BaTi2O5 (C2): calculated and measured properties

### Band gap
| source | value | notes |
|---|---|---|
| GW (G0W0@PBEsol) | 4.19 eV | calculated |
| GW (G0W0@r2SCAN) | 4.07 eV | calculated |
| DD-RSH-CAM with spin-orbit coupling | 4.79 eV | calculated |
| PBE | 2.18 eV | calculated |
| PBE0 | 4.32 eV | calculated |
| LDA | 2.20 eV | calculated |
| PBEsol | 2.11 eV | calculated |
| HSE06 | 3.68 eV | calculated |
| r2SCAN | 2.57 eV | calculated |
| TASK | 2.94 eV | calculated |
| optPBE-vdW | 2.15 eV | calculated |
| LDA+U | 2.35 eV | calculated |
| PBEsol+U | 2.38 eV | calculated |
| DD-r2SCANH with spin-orbit coupling | 4.32 eV | calculated |
| measured | 3.4 eV | single crystal, optical absorption edge |

### Volume
| source | value | notes |
|---|---|---|
| optPBE-vdW | 13.11 Å³/atom | calculated |
| HSE06 | 12.71 Å³/atom | calculated |
| PET-OMat-S+D3(BJ) (machine-learned potential) | 12.86 Å³/atom | calculated |
| SevenNet-0+D3(BJ) (machine-learned potential) | 12.86 Å³/atom | calculated |
| PBEsol | 12.54 Å³/atom | calculated |
| PBE | 13.26 Å³/atom | calculated |
| Hartree-Fock | 12.99 Å³/atom | calculated |
| r2SCAN+rVV10 | 12.62 Å³/atom | calculated |
| MACE-MPA-0 (machine-learned potential) | 13.23 Å³/atom | calculated |
| r2SCAN | 12.76 Å³/atom | calculated |
| measured | 12.70 Å³/atom | 293 K, diffraction |

### Lattice thermal conductivity at 300 K
| source | value | notes |
|---|---|---|
| r2SCAN | 2.8 W/(m K) | calculated |
| Boltzmann equation in r2SCAN | 2.73 W/(m K) | calculated |
| measured | 0.0302 W/(cm K), or 3.02 W/(m K) | thermal conductivity, 328.3 K |

### Density
| source | value | notes |
|---|---|---|
| PBEsol | 5.16 g/cm³ | calculated |
| r2SCAN+rVV10 | 5.15 g/cm³ | calculated |
| r2SCAN | 5.09 g/cm³ | calculated |
| HSE06 | 5.11 g/cm³ | calculated |
| measured | 5.2 g/cm³ | monoclinic, single crystal |

### Highest zone-center phonon (calculated without LO-TO splitting)
| source | value | notes |
|---|---|---|
| HSE06 | 915 cm⁻¹ | calculated |
| MACE-MPA-0 (machine-learned potential) | 859.2 cm⁻¹ | calculated |
| r2SCAN | 885 cm⁻¹ | calculated |
| PBEsol | 867.2 cm⁻¹ | calculated |
| measured | 881.5 cm⁻¹ | confocal Raman |

### Static dielectric constant
| source | value | notes |
|---|---|---|
| r2SCAN | 34 | calculated |
| HSE06 | 35.3 | calculated |
| measured | 163 | ceramic, 213 K, at 1 MHz |
| measured | 182 | ceramic, 253 K, at 1 MHz |
| measured | 200 | ceramic, 293 K, at 1 MHz |